1. InB3Sb4 in R3m, under 10 GPa: GGA-PBEsol cell volume per atom 18.9 Å^3/atom
2. Ru4ZrSi3 in P4/mmm: r²SCAN theoretical band gap E_g 0.00 eV
3. ZnNiSc2 in P4/mmm: MACE-MPA-0 (machine-learned potential) ΔE_f -0.44 eV/atom
4. monoclinic BiVO4: r²SCAN (remark: without LO-TO splitting) highest Γ-point phonon frequency 825 cm-1; vs experimental value: highest zone-centre phonon = 825 cm⁻¹ (monoclinic, powder, Raman spectroscopy)
5. RaSnF6 in R-3: PET-MAD-S 1.6 (machine-learned potential) cell volume per atom 15.4 Å^3/atom
6. ordered W0.25Mo0.75N in Cmm2: HSE cell volume per atom 9.9 Å^3/atom
7. Sr3Ga2O6 in I4/mmm: SevenNet-0 (machine-learned potential) K_0 113 GPa
8. MnLaAsO6 in P312, in the LaMnSbO6 lattice: r²SCAN maximum local spin moment 2.710 Bohr magnetons
9. Pb3HgSe3Te in R3m, under 2 GPa: HSE theoretical minimum direct energy gap 0.744 eV
10. Pb2Ge2SeSTe2 in Pm: HSE (remark: doubtful: the cells may differ in a second way, such as a distortion that only some of them made, so their differences needn't come from the stated change; without LO-TO splitting) highest Γ-point phonon frequency 250 cm-1
11. SnGe2Sb2Te6 in R3m, under 4 GPa: rVV10 average DOS within approximately ±0.4 eV of the Fermi level 0.273 states/eV per atom
12. AlGaIn2P4 in R3m, in the In2GaAlAs4 lattice: SCAN theoretical minimum direct energy gap 0.722 eV
13. Zn6S5Se in C2/m: GGA-PBEsol ΔE_f -0.53 eV/atom
14. Ni2GeO4 in Fd-3m, -2% biaxial strain in the (001) plane: GGA-PBEsol magnetization M 0.57 Bohr magnetons per atom
15. In2Ca2I3Cl3 in Cm: SevenNet-l3i5 (machine-learned potential) cell volume per atom 36.2 Å^3/atom
16. ordered In0.2Al0.8P in Imm2: r²SCAN longest Al–neighbour distance in the first coordination sphere 2.390 angstrom
17. BaInFeF6 in P3m1: r²SCAN min. optical phonon freq. at Γ (imag. as negative) 45.34 cm-1
18. ordered PtSe1.5Te0.5 in P3m1: r2SCAN+D3(BJ) min. optical phonon freq. at Γ (imag. as negative) 34.22 cm-1
19. BN in Fmm2: r2SCAN+rVV10 cell length a 2.504 angstrom, b 6.532 angstrom, unit-cell parameter c 4.329 angstrom, mass density 2.328 g/cm^3, average distance from each atom to its closest neighbor 1.444 angstrom, minimum first-shell coordination distance d_min of B 1.444 angstrom; vs experimental value: BN (cubic, F-43m): density = 3.48 g/cm³ (theoretical full density)
20. FeMnF6 in R-3: r²SCAN (remark: not the ground state) average DOS within approximately ±0.2 eV of the Fermi level 0.330 states/eV per atom, spin polarization near the Fermi level 99.36 %, maximum local spin moment 4.127 Bohr magnetons
21. Sn2ZrS2Se4 in P3m1: r²SCAN (remark: doubtful: it includes the strain energy of another functional's geometry) ΔE_f -0.85 eV/atom
22. AlSn3Cu2 in Fmm2: r²SCAN ΔE_f 0.14 eV/atom
23. CuLaAs in P63/mmc: GGA-PBEsol C33 136.5 GPa, C44 62.02 GPa, Poisson's ratio (Voigt–Reuss–Hill average) 0.243, longitudinal sound speed in the polycrystalline material 4.882 km s⁻¹, isotropic aggregate V_S 2.843 km s⁻¹, Debye temperature from elastic constants 341.9 K
24. Si3As4 in Fd-3m: LDA ΔE_f 0.14 eV/atom
25. ordered Ba0.5Ca0.5As in P-6m2, uniaxial strain ε = +2% along [1-100]: r²SCAN energy difference ΔE with respect to the unstrained lattice 2.380 meV/atom, axial stress under uniaxial loading (tensile positive) 1.222 GPa
26. NiGe in P213: r²SCAN min. optical phonon freq. at Γ (imag. as negative) 81.58 cm-1
27. Li2CsAs in R-3m: r²SCAN ΔE_f -0.73 eV/atom
28. ZnCd2MgO4 in R3m, +1.8% shear deformation between [0001] and [11-20]: r²SCAN min. optical phonon freq. at Γ (imag. as negative) 26.04 cm-1
29. Nb2WMo in P4/mmm: mBEEF average DOS within approximately ±0.2 eV of the Fermi level 0.568 states/eV per atom, mean magnitude of the group velocity on the Fermi surface 7.778 10⁵ m/s
30. BiSCl in P3m1: vdW-DF3-opt1 min. optical phonon freq. at Γ (imag. as negative) 104.8 cm-1
31. TaSr2RbO5 in Immm: r2SCAN+D3(BJ)-ATM one-third of the trace of the high-frequency dielectric tensor 3.672, polarization-averaged long-wavelength refractive index 1.916
32. Al2CuRh2 in P3m1: PET-OMat-S (machine-learned potential) min. optical phonon freq. at Γ (imag. as negative) 141.1 cm-1